crystal, space group, case, theory, remark, calculated bandgap [eV], measured
Mg2La3Au3Sn, Amm2, "(010) surface, 19.6 Å film", HISS, -, 0.00, -
(100)-oriented orthorhombic Ba1 Nb2 O6 surface, Pbam, 12.1 Å slab, hybrid DFT (HSE06), -, 3.73, "bulk Ba1 Nb2 O6 (C2221): band gap 3.77 eV (powder, diffuse reflectance)"
Pd8CuGe2, Immm, "(001) surface, 11.5 Å film", hybrid DFT (HSE06), -, 0.00, -
CdI2-type HfSe2, -, -, LDA+SOC, doubtful: the gap is so narrow that the bands may be crossed or inverted, 0.13, "band gap 1.13 eV (CdI2 type, indirect, optical absorption)"